formula  space group  system  method  atomic volume [A^3/atom]  experiment
Y2HfGeO7  Cm  at 2.5 GPa  r²SCAN+rVV10  12.0  -
tetragonal O6 Sr2 Ti1 Zr1  #123  at p = 6 GPa  DFT (PBE)  12.9  -
tetragonal Ge1 Se2  #122  -  DFT (PBE)  29.6  -
trigonal Mo1 Se4 Ta1  #164  +0.75% (0001) biaxial strain  PBE+D3(BJ)  20.8  -
trigonal Al1 Ga2 N3  #156  +4.5% (0001) biaxial strain  DFT (PBEsol)  11.9  -
trigonal Ga2 N3 Y1  #164  -  rSCAN  11.1  -
Hf3ZrSe8  C2/m  -  DFT (PBE)  25.3  -
orthorhombic CaF₂  -  uniaxial [010] strain of -2%  PET-OMat-S (machine-learned potential)  12.8  unstrained CaF2 (Fm-3m): volume = 13.59 Å³/atom (diffraction)
orthorhombic Co1 Fe1 Ni1 Pt1  #47  +2.4% (010) biaxial strain  PW91  12.7  -
orthorhombic Ge4 Sc1 Ta1  #22  uniaxial [100] strain of -0.8%  PET-OMat-S (machine-learned potential)  17.2  -
CuGaAl  F-43m  -  optB86b-vdW  15.9  -
trigonal ordered ZnS₀.₅Se₀.₅  #156  -  PET-OMat-S (machine-learned potential)  21.9  -
willemite-II Si₃N₄  #220  at p = 20 GPa  DFT (PBE)  9.1  Si3N4 (P63/m) at ambient pressure: volume = 10.40 Å³/atom (295 K, diffraction)
trigonal ordered PbSe₀.₅Te₀.₅  #156  -  SevenNet-0 (machine-learned potential)  41.2  -
rhodochrosite (MnCO₃)  #167  spin-unpolarized  DFT (PBE)  8.6  MnCO3 (R-3c): volume = 10.28 Å³/atom (diffraction)
orthorhombic Cl1 F2 N1 Ti2  #47  -  DFT (PBEsol)  13.2  -
PtCdPb  P4/nmm  -  SevenNet-l3i5 (machine-learned potential)  24.8  -
monoclinic Co2 Ge4 Pd1 Ru1  #6  -  PET-OMat-S (machine-learned potential)  14.6  -
rhombohedral ordered Sn₀.₃Si₀.₇  #160  -  GFN1-xTB (tight binding)  24.8  -
triclinic P2 Pb3 Pt1  #1  -  DFT (PBE)  26.4  -
monoclinic Se8 Sn1 Ta1 Ti2  #10  -  PBE+D3(BJ)  22.5  -
AgCu3Ni2Sn2  R3m  at 10 GPa  PET-OMat-S (machine-learned potential)  13.7  -
orthorhombic Ag2 Cu1 Sn1  #25  uniaxial [001] strain of -0.5%  DFT (r2SCAN)  17.3  -
rhombohedral ordered Hg₀.₅Zn₀.₅O  #160  -  PET-OMat-S (machine-learned potential)  15.0  -
cubic Al1 Cu2 Ni1  #216  -  rVV10  12.2  -
rhombohedral C1 Ge1 Pb1 Si1  #160  at p = 8 GPa  SevenNet-l3i5 (machine-learned potential)  16.9  -
monoclinic As3 Sb1  #6  -  DFT (r2SCAN)  25.2  -
tetragonal O5 Ti1 W1  #107  -  MACE-MPA-0 (machine-learned potential)  18.0  -
AlBC  P-6m2  -  DFT (r2SCAN)  9.5  -
wurtzite GaP  -  -  DFT (PBE)  20.8  GaP (F-43m): volume = 20.24 Å³/atom (diffraction)
trigonal Co3 Cu4 Pt1  #156  -  EAM (force field)  11.8  -
orthorhombic Na2 Se2 Zn1  #72  -  MACE-MPA-0 (machine-learned potential)  24.5  -